DFT results

Task: estimate the PBEsol result for K2PtP2 (space group Cmcm).
Answer: volume per atom 25.8 A^3/atom

Task: estimate the r²SCAN+D4 result for SiC2N4 (space group Pn-3m).
Answer: volume per atom 20.9 A^3/atom

Task: estimate the r²SCAN+rVV10 result for trigonal V<sub>2</sub>W<sub>2</sub>SSe<sub>7</sub> (space group P3m1, No. 156).
Answer: volume per atom 20.2 A^3/atom

Task: estimate the HSE06 result for ζ′-SnAu<sub>5</sub> (-0.75% uniaxial strain along [0001]).
Answer: volume per atom 18.4 A^3/atom
In the lab, unstrained SnAu5 (R32) shows a volume of 17.88 Å³/atom (diffraction).

Task: estimate the PBEsol result for Sc2Se3 (space group Pnma) (+1.5% biaxial strain in the (001) plane).
Answer: volume per atom 20.7 A^3/atom

Task: estimate the PET-MAD-S 1.6 (machine-learned potential) result for rhombohedral SnCu<sub>2</sub>Ca (space group R-3m, No. 166).
Answer: volume per atom 20.9 A^3/atom

Task: estimate the rev-vdW-DF2 result for orthorhombic BaAsF (space group Cmcm, No. 63) (+2% biaxial strain in the (001) plane).
Answer: volume per atom 24.9 A^3/atom

Task: estimate the PBEsol result for tetragonal Ni<sub>2</sub>PtCoFe<sub>2</sub> (space group P4mm, No. 99) (-2.4% biaxial strain in the (110) plane).
Answer: volume per atom 11.4 A^3/atom

Q: What does LDA give for orthorhombic ZnBaO<sub>2</sub> (space group Cmcm, No. 63)?
A: The volume per atom is 14.7 A^3/atom.
When ZnBaO2 (P3121) is measured, the volume is 16.84 Å³/atom (diffraction).

Q: What does r²SCAN give for LiO8 (space group C2)?
A: The volume per atom is 10.1 A^3/atom.

Task: estimate the optB88-vdW result for monoclinic Y<sub>2</sub>H<sub>2</sub>SeS<sub>3</sub> (space group Pm, No. 6).
Answer: volume per atom 21.7 A^3/atom

Task: estimate the PBEsol result for Mg3SSeTe (space group Cm).
Answer: volume per atom 27.0 A^3/atom